Computed values

MACE-MPA-0+D3(BJ) (machine-learned potential) run on ordered Hf₀.₅Zr₀.₅S₁.₅Se₀.₅ (P3m1) finished: mean atomic volume = 22.4 Å³ per atom
PBEsol run on titanium(III) orthophosphate (Cmcm) finished: lattice parameter a = 5.469 Å, cell length b = 8.015 Å, c-axis lattice parameter = 5.816 Å, density = 3.722 g/cm^3, mean NN distance = 1.612 Å; vs experiment: a = 5.298, b = 7.911, c = 6.347 Å (diffraction, on the paper's own axes)